| Compound | Space group | Theory | Result | lab value |
|---|---|---|---|---|
| Mg2RhAg | P4/mmm | DFT-r2SCAN | incompressibility 91 GPa | - |
| Ba3PaRu2O9 | P-3m1 | DFT-HSE06 | theoretical energy band gap 0.8 eV | - |
| AgGa5Se8 | P-42m | r2SCAN+rVV10 | average volume of silver atoms by Bader partitioning 23.1 Å3; average volume of gallium atoms by Bader partitioning 14.7 Å3; average volume of selenium atoms by Bader partitioning 30.8 Å3 | - |
| CuWO4 (copper tungstate) | P-1 | DFT-r2SCAN | electron DOS effective mass 17 m_e; effective conduction band density of states (300 K) 1.7e+21 per cm³; energy difference from the first conduction band to the next with the same spin 0.00 eV; hole effective mass 7.4 m_e; m*_DOS,h 8.7 m_e; effective density of states at the valence band edge at room temperature 6.4e+20 per cm³ | - |
| PdPtBi6 | C2/m | r2SCAN+rVV10 | dNN(Pd–Bi) 2.76 Å; dNN(Pt–Bi) 2.77 Å | - |
| RbTlSe5 | Cm | r2SCAN+rVV10 | B/G ratio 2.22; P-wave velocity VP 2.66 km s⁻¹; transverse acoustic velocity 1.41 km s⁻¹; average acoustic velocity 1.58 km s⁻¹; Debye temperature TD 153 K; minimum lattice thermal conductivity 0.32 W/mK | - |
| LiCuNpO4 | Imma | DFT-r2SCAN | volume per atom 13 Å3/atom | - |
| rhombohedral boron carbide | - | DFT-r2SCAN | B/G ratio 1.24; P-wave velocity VP 14.0 km s⁻¹; transverse acoustic velocity 8.71 km s⁻¹; average acoustic velocity 9.59 km s⁻¹; Debye temperature TD 1468 K; minimum lattice thermal conductivity 4.6 W/mK | longitudinal speed of sound 14.08 km/s (ceramic, average over several tests, plate impact tests), transverse speed of sound 8.78 km/s (ceramic, 298 K, hot-pressed, 97% purity, about 99% dense, unstressed, ultrasonic pulse-echo), Debye temperature 1480 K (polycrystal, from elastic constants, ultrasonic pulse-echo overlap) |